Calculated properties

[PBEsol] B5NAs4 (space group No. 44): ΔE_f = 0.0 eV/atom
[PBEsol] RhPdZnGe (space group No. 99): ΔE_f = -0.5 eV/atom
[MACE-MPA-0 (machine-learned potential)] Sc4P3S (space group Cmmm): ΔE_f = -1.6 eV/atom
[PBEsol] MgB2SiO6 (space group No. 148): ΔE_f = -2.6 eV/atom
[MS-PBEl] PdNiGa2 (space group No. 123) (remark: doubtful: it includes the strain energy of another functional's geometry): ΔE_f = -0.5 eV/atom
[PET-MAD-S 1.6 (machine-learned potential)] Hf2ZrTiN4 (space group No. 187): ΔE_f = -1.9 eV/atom
[PBEsol] Mn3HgTe4 (space group No. 6) (remark: not the ground state): ΔE_f = 0.1 eV/atom
[PBEsol] Al4NAs2Bi (space group No. 82): ΔE_f = -0.3 eV/atom
[HSE06] Ba3SrTa2S9 (space group No. 164) (remark: doubtful: it includes the strain energy of another functional's geometry): ΔE_f = -1.7 eV/atom
[HSE06] TaCu3Zn2 (space group P4/mmm): ΔE_f = 0.0 eV/atom
[r2SCAN] CaYIr3Rh (space group R3m): ΔE_f = -0.7 eV/atom
[r2SCAN] MoCo3 (space group Pmmn) (remark: doubtful): ΔE_f = 0.1 eV/atom [measured: MoCo3 (P63/mmc): formation enthalpy -21.2 kJ/mol (298 K, solid-electrolyte emf data)]
[PET-OMat-S (machine-learned potential)] Zn6S5Te (space group No. 156): ΔE_f = -0.7 eV/atom
[HSE06] MgHg2ZnTeS3 (space group No. 8): ΔE_f = -0.7 eV/atom
[PET-OMat-S (machine-learned potential)] PbSnSSe (space group No. 10): ΔE_f = -0.5 eV/atom
[PET-OMAD-S (machine-learned potential)] Mg2Y6Ga3Si (space group No. 107): ΔE_f = -0.5 eV/atom
[HSE06] NiIn2 (space group P4/mmm): ΔE_f = -0.2 eV/atom
[r²SCAN+SOC] HfZrSnC (space group No. 187): ΔE_f = -0.9 eV/atom
[MACE-MPA-0+D3(BJ) (machine-learned potential)] Zr2Sn3S7Se3 (space group No. 156): ΔE_f = -0.9 eV/atom
[PET-OMAD-S (machine-learned potential)] MgAl2Si2 (space group No. 164): ΔE_f = 0.0 eV/atom
[r²SCAN+SOC] MgHg2Cd2S5 (space group Imm2): ΔE_f = -0.8 eV/atom
[r²SCAN+D4] Ba4Tl3InP4 (space group Cm) (remark: doubtful: it includes the strain energy of another functional's geometry): ΔE_f = -0.8 eV/atom
[HSE06] V4W (space group No. 166): ΔE_f = 0.0 eV/atom
[PBEsol] Sn2TeS3 (space group No. 166): ΔE_f = -0.3 eV/atom